[the RPA on the volume (on r2SCAN's orbitals)] spinel MgY2S4 [Fd-3m]: RPA atomic volume = 24.23 Å^3/atom
[the RPA on the volume (on r2SCAN's orbitals)] Li2MgGeO4 [Pmn21]: RPA atomic volume = 10.72 Å^3/atom
[the RPA on the volume (on r2SCAN's orbitals)] YAg4Al2 [I4/mmm]: RPA atomic volume = 18.15 Å^3/atom
[the RPA on the volume (on r2SCAN's orbitals)] CuHf4Si4 [C2/m]: RPA atomic volume = 16.29 Å^3/atom [observed: volume 16.43 Å³/atom (296 K, diffraction)]
[the RPA on the volume (on r2SCAN's orbitals)] MAB phase AlMn2B2: RPA atomic volume = 9.59 Å^3/atom [observed: volume 9.35 Å³/atom (diffraction)]
[the RPA on the volume (on r2SCAN's orbitals)] YNaO2 [C2/c]: RPA atomic volume = 13.68 Å^3/atom [observed: volume 13.62 Å³/atom (diffraction)]
[the RPA on the volume (on r2SCAN's orbitals)] CaCu5-type YCu5 [P6/mmm]: RPA atomic volume = 14.72 Å^3/atom [observed: volume 14.81 Å³/atom (diffraction)]
[the RPA on the volume (on r2SCAN's orbitals)] D022 Ni3Ta: RPA atomic volume = 12.27 Å^3/atom [observed: volume 12.26 Å³/atom (diffraction)]
[the RPA on the volume (on r2SCAN's orbitals)] wurtzite-derived Mg2SbN3 [Cmc2_1]: RPA atomic volume = 13.46 Å^3/atom
[the RPA on the volume (on r2SCAN's orbitals)] ZnLi6Cl8 [Fm-3m]: RPA atomic volume = 17.42 Å^3/atom
[the RPA on the volume (on r2SCAN's orbitals)] cubic perovskite PaKO3: RPA atomic volume = 16.61 Å^3/atom
[the RPA on the volume (on r2SCAN's orbitals)] wolframite-type VInO4 [P2/c]: RPA atomic volume = 10.99 Å^3/atom [observed: VInO4 (Cmcm): volume 13.53 Å³/atom (diffraction)]
[the RPA on the volume (on r2SCAN's orbitals)] Ga3ZnSb4 [I-42m]: RPA atomic volume = 27.90 Å^3/atom
[the RPA on the volume (on r2SCAN's orbitals)] Li2Cs2SiO4 [P-1]: RPA atomic volume = 15.79 Å^3/atom
[the RPA on the volume (on r2SCAN's orbitals)] AgBiTe2 [R-3m]: RPA atomic volume = 29.02 Å^3/atom [observed: AgBiTe2 (P-3m1): volume 29.89 Å³/atom (diffraction)]
[the RPA on the volume (on r2SCAN's orbitals)] Th2YSi2 [P4/mbm]: RPA atomic volume = 24.82 Å^3/atom
[the RPA on the volume (on r2SCAN's orbitals)] AlCu4La [Cmmm]: RPA atomic volume = 16.42 Å^3/atom
[the RPA on the volume (on r2SCAN's orbitals)] ThZr2Co9 [R-3m]: RPA atomic volume = 14.04 Å^3/atom
[the RPA on the volume (on r2SCAN's orbitals)] YB6 [Pm-3m]: RPA atomic volume = 9.74 Å^3/atom
[the RPA on the volume (on r2SCAN's orbitals)] ordered Ta0.5Nb0.5C [R-3m]: RPA atomic volume = 11.08 Å^3/atom
[the RPA on the volume (on r2SCAN's orbitals)] FeTh2N3 [Immm]: RPA atomic volume = 14.58 Å^3/atom
[the RPA on the volume (on r2SCAN's orbitals)] Sn3Rh2Li3 [R3m]: RPA atomic volume = 16.06 Å^3/atom
[the RPA on the volume (on PBEsol's orbitals)] In3PdNa3O8 [R-3m]: RPA atomic volume = 12.85 Å^3/atom
[the RPA on the volume (on r2SCAN's orbitals)] HfMgF6 [Fm-3m]: RPA atomic volume = 15.61 Å^3/atom
[the RPA on the volume (on PBEsol's orbitals)] Pt3Na4O8 [R-3m]: RPA atomic volume = 12.69 Å^3/atom
[the RPA on the volume (on r2SCAN's orbitals)] Mg2AlSbN4 [Pmn21]: RPA atomic volume = 12.59 Å^3/atom
[the RPA on the volume (on r2SCAN's orbitals)] Ru3YB2 [P6/mmm]: RPA atomic volume = 13.07 Å^3/atom [observed: volume 13.13 Å³/atom (diffraction)]
[the RPA on the volume (on r2SCAN's orbitals)] LiPtH3 [Pm-3m]: RPA atomic volume = 8.68 Å^3/atom
[the RPA on the volume (on r2SCAN's orbitals)] Zn2MgTe3 [Cc]: RPA atomic volume = 30.15 Å^3/atom
[the RPA on the volume (on r2SCAN's orbitals)] Ag2BaSiTe4 [I-42m]: RPA atomic volume = 31.64 Å^3/atom
[the RPA on the volume (on r2SCAN's orbitals)] TiVC2 [R-3m]: RPA atomic volume = 9.50 Å^3/atom
[the RPA on the volume (on r2SCAN's orbitals)] Cr3GaN [P-4m2]: RPA atomic volume = 12.23 Å^3/atom